Computed values

When Ni1 Ta1 (space group P4/nmm, no. 129) is calculated with r2SCAN, the formation energy is -0.24 eV/atom.

When Cd5 S4 Se1 (space group I-4, no. 82) is calculated with r2SCAN, the formation energy is -0.81 eV/atom.

When Pd5In (space group P4/mmm) is calculated with r2SCAN+SOC, the formation energy is -0.24 eV/atom.

We ran WC on Ba1 N2 Zr1 (space group P4/nmm, no. 129) and found that its formation energy is -1.40 eV/atom.

When F6 Na1 Ta1 (space group P42/mcm, no. 132) is calculated with vdW-DF (remark: doubtful: it includes the strain energy of another functional's geometry), the formation energy is -3.49 eV/atom.

When Cd4 S2 Se1 Te1 (space group Pm, no. 6) is calculated with PET-OMat-S+D3(BJ) (machine-learned potential), the formation energy is -0.55 eV/atom.

We ran PBEsol on Ga1 Hf1 Ti2 (space group Pmmm, no. 47) and found that its formation energy is -0.25 eV/atom.

We ran PET-OMAD-S (machine-learned potential) on In1 Pt2 Zn1 (space group Pmmm, no. 47) and found that its formation energy is -0.45 eV/atom.

When NbMn4Pb (space group F-43m) is calculated with HSE06, the formation energy is 0.22 eV/atom.

When Mg1 P4 (space group P21/c, no. 14) is calculated with HSE06, the formation energy is -0.38 eV/atom.

We ran vdW-DF3-opt2 on C2 N1 Ta1 Ti2 (space group P3m1, no. 156) and found that its formation energy is -1.19 eV/atom.

When Co1 Fe1 Mn6 Ni4 (space group I4/mmm, no. 139) is calculated with AM05 (remark: doubtful: it includes the strain energy of another functional's geometry), the formation energy is 0.09 eV/atom.

We ran TM on Co1 Fe1 Ge4 Mn2 Y2 (space group C222, no. 21) (remark: doubtful: it includes the strain energy of another functional's geometry) and found that its formation energy is -0.57 eV/atom.

We ran r2SCAN on Cs1 I3 K2 (space group P-3m1, no. 164) and found that its formation energy is -1.84 eV/atom.

When Ag1 Ga2 Pd2 (space group P-3m1, no. 164) is calculated with RPA@PBEsol (remark: doubtful: it includes the strain energy of another functional's geometry), the formation energy is -0.37 eV/atom.

We ran SevenNet-0 (machine-learned potential) on Hf1 Ir1 Nb1 Ti1 (space group F-43m, no. 216) and found that its formation energy is -0.42 eV/atom.

When Nb3 S8 W1 (space group R3m, no. 160) is calculated with r2SCAN (remark: doubtful: it includes the strain energy of another functional's geometry), the formation energy is -1.14 eV/atom.

When Ba1 In2 Te4 (space group I422, no. 97) is calculated with LDA, the formation energy is -0.76 eV/atom.

When BaGaBO3F2 (space group P63/m) is calculated with PBEsol, the formation energy is -2.85 eV/atom.

When Cs1 Ge1 I6 Sb1 (space group P312, no. 149) is calculated with r2SCAN+D3(BJ), the formation energy is -0.88 eV/atom.

We ran AM05 on Sr2Mg4Pt2SnPb (space group Amm2) (remark: doubtful: it includes the strain energy of another functional's geometry) and found that its formation energy is -0.50 eV/atom.

When Ni2CuAl (space group Fm-3m) is calculated with RPA@r2SCAN, the formation energy is -0.34 eV/atom. Measurements on Ni2CuAl (alloy, Pm-3m) find a formation enthalpy of -0.4032 eV/atom (high-temperature direct reaction calorimetry).

When Na2 S4 Sc1 Y1 (space group P2/m, no. 10) is calculated with optPBE-vdW, the formation energy is -1.99 eV/atom.

When Al1 Cu3 O6 Y2 (space group C2/m, no. 12) is calculated with HSE06, the formation energy is -2.39 eV/atom.